Calculated properties

At the DFT (LDA) level, a sheet of HfS2 shows a unit-cell parameter a of 3.564 angstrom and a vertical distance between the top and bottom atoms of 2.877 angstrom. According to DFT (PBE), Ta(Zr) (site 2 of 2) in ordered Hf₀.₂₅Zr₀.₇₅O₂ (space group No. 115) (8.33% Ta substitution) has a unit-cell parameter a of 3.613 angstrom, a unit cell dimension c of 10.51 angstrom, a mean dopant-site bond length (CN = 4) of 1.993 angstrom and a relative variation of the volume per atom of -0.264 %. As measured, LaAuIn (P-62m) has a = 7.727, c = 4.315 Å (Fe2P type, X-ray powder diffraction). According to DFT (PBEsol), LaAuIn (space group P-62m) has a unit-cell parameter a of 7.716 angstrom and a unit cell dimension c of 4.273 angstrom. According to DFT (PBE), NbSiC2 (space group R3m) has a unit-cell parameter a of 3.207 angstrom, a unit cell dimension c of 16.69 angstrom, a crystal density of 4.858 g/cc, a mean distance to the closest neighbouring atom of 1.967 angstrom and a minimum atomic pair distance r_min of 1.929 angstrom. In the lab, KCdSb (P4/nmm) shows a = 4.778, c = 8.277 Å (tetragonal, powder XRD). At the DFT (PBEsol) level, KCdSb (space group P4/nmm) shows a unit-cell parameter a of 4.776 angstrom and a unit cell dimension c of 8.193 angstrom. According to DFT (PBE), Zn(Si) (next to 2 Si, 2 Ti and 3 Zr) in Zr₂TiPtSi₄ (space group No. 6) (12.5% Zn substitution) has a unit-cell parameter a of 5.193 angstrom, a unit-cell edge length b of 3.792 angstrom, a unit cell dimension c of 6.717 angstrom, a mean dopant-site bond length (CN = 7) of 2.695 angstrom and a relative variation of the volume per atom of -2.089 %. According to DFT (PBEsol), Ge(Ga) (site 1 of 2) in defect chalcopyrite mercury gallium telluride (space group No. 82) (on 1 of 10 sublattice sites) has a unit-cell parameter a of 6.103 angstrom, a unit cell dimension c of 11.81 angstrom, a mean dopant-site bond length (CN = 4) of 2.694 angstrom and a relative variation of the volume per atom of 0.348 %. According to DFT (PBEsol), a (110)-oriented film of zinc selenide (ZnSe) (≈8-Å-thick layer) has a unit-cell parameter a of 3.987 angstrom, a unit-cell edge length b of 5.638 angstrom, a mean distance to the closest neighbouring atom of 2.394 angstrom and a vertical distance between the top and bottom atoms of 6.367 angstrom.